{"formula": "AlIn₂GaO₆", "sg": "R3", "xc": "PBE", "enthalpy of formation [eV atom⁻¹]": -1.91}
{"formula": "CaCd₂P₂", "sg": "P3̄m1", "case": "-1.6% axial strain in the [112̄0] direction", "xc": "MACE-MPA-0 (machine-learned potential)", "cell volume per atom [A^3/atom]": 22.8, "experimental value": "unstrained CaCd2P2 (P-3m1): volume 22.28 Å³/atom (diffraction)"}
{"formula": "Sr₂RuTaO₆", "sg": "P4/mmm", "xc": "PBEsol", "average DOS within approximately ±0.2 eV of the Fermi level [states/eV per atom]": 0.277, "largest local spin magnetic moment μ_spin [μB]": 0.754}
{"formula": "ordered Sn₀.₅Si₀.₅C", "sg": "P3m1", "case": "-3% axial strain in the [0001] direction", "xc": "PW91", "orientationally averaged effective hole mass (harmonic average) [m_0]": 0.555}
{"formula": "MnVAsP", "sg": "P3m1", "xc": "rSCAN", "remark": "doubtful", "magnetic moment per atom [μB/atom]": 0.48}
{"formula": "ordered RuCl₀.₅Br₂.₅", "sg": "Amm2", "xc": "PBE+D3(BJ)", "cell volume per atom [A^3/atom]": 25.4}
{"formula": "2H-tungsten disulfide", "sg": "P6₃/mmc", "xc": "WC", "calculated electronic band gap [eV]": 0.95, "experimental value": "band gap 1.49 eV (scanning tunnelling spectroscopy)"}
{"formula": "tantalum phosphide", "sg": "P6̄m2", "case": "in the unit cell of MoP", "xc": "PBE", "minimum optical phonon frequency ω_min at the Γ point (imaginary modes negative) [cm^-1]": 411.7}
{"formula": "rock-salt CsCl", "sg": "Fm-3m", "xc": "LDA", "cell volume per atom [A^3/atom]": 38.4, "experimental value": "volume 43.24 Å³/atom (diffraction)"}
{"formula": "CrFeCoSi", "sg": "F4̄3m", "case": "under 5 GPa", "xc": "LDA", "remark": "doubtful", "cell volume per atom [A^3/atom]": 10.3}
{"formula": "ordered Cd₀.₅Zn₀.₅Cl₂", "case": "free-standing 2D crystal", "xc": "PBE", "calculated electronic band gap [eV]": 4.22}
{"formula": "W₄Mo₃", "sg": "C2/m", "case": "uniaxially strained by +1.5% along [001], zero transverse strain", "xc": "PET-OMat-S (machine-learned potential)", "strain energy [meV atom⁻¹]": 4.946, "uniaxial tensile stress (negative in compression) [GPa]": 6.489}